rubidium hexafluorocobaltate(III) (space group C2/m, No. 12) / r2SCAN+U / cell volume per atom: 18.2 A^3/atom
Cs2CuO12Pu3 (space group P-1, No. 2) / r2SCAN+U / cell volume per atom: 17.3 A^3/atom
Na2NbO4Rb (space group I-42m, No. 121) / r²SCAN / cell volume per atom: 16.8 A^3/atom
Ag2Sc13 (space group P-1, No. 2) / r²SCAN / cell volume per atom: 23.6 A^3/atom
Rh2ZnSn2 (space group P4/mbm) / r²SCAN / cell volume per atom: 17.4 A^3/atom
C12H8FeN2 (space group P2_1/m, No. 11) / r2SCAN+rVV10 / cell volume per atom: 9.8 A^3/atom; vs lab value: volume = 10.34 Å³/atom (120 K, diffraction)
BaSrPb (space group Pnma) / r²SCAN / cell volume per atom: 42.4 A^3/atom
NaAg2SnCl8 (space group P2/m) / r2SCAN+rVV10 / cell volume per atom: 24.7 A^3/atom